DFT results

DFT-PBEsol run on FeRh3Ni3 [I4mm, No. 107] finished: cell volume per atom = 12.0 Å3/atom
DFT-r2SCAN run on Cu2SnZnO4 [P2/m, No. 10], at 16 GPa finished: cell volume per atom = 11.3 Å3/atom
DFT-PBEsol run on Zr2Fe2GeSb [I-42d] finished: cell volume per atom = 17.9 Å3/atom
DFT-PBEsol run on ordered Cd0.75Zn0.25Se [R3m, No. 160] finished: cell volume per atom = 26.6 Å3/atom
vdW-DF-C09 run on Ga2S2ClI [Pmm2] finished: cell volume per atom = 23.5 Å3/atom
PET-OMat-S (machine-learned potential) run on NiAgPt5 [R3m, No. 160] finished: cell volume per atom = 15.3 Å3/atom
PET-OMAD-S (machine-learned potential) run on HfTa [Pm-3m, No. 221], -1.5% biaxial strain in the (001) plane finished: cell volume per atom = 19.3 Å3/atom
DFT-PBEsol run on Zn2Hg2SSe3 [P3m1] finished: cell volume per atom = 24.7 Å3/atom
DFT-r2SCAN run on K2TlInSb2 [Cm, No. 8] finished: cell volume per atom = 37.3 Å3/atom
EAM (force field) run on TiPt3 [Pmmn] finished: cell volume per atom = 15.6 Å3/atom [expt.: TiPt3 (P-3m1): volume = 14.61 Å³/atom (diffraction)]
LAK run on Mn3Pt [Pm-3n, No. 223] finished: cell volume per atom = 16.0 Å3/atom [expt.: Mn3Pt (Pm-3m): volume = 14.08 Å³/atom (diffraction)]
r2SCAN+D3(BJ) run on fluorotribromomethane (CBr3F) [Pnma, No. 62], at 6 GPa finished: cell volume per atom = 20.0 Å3/atom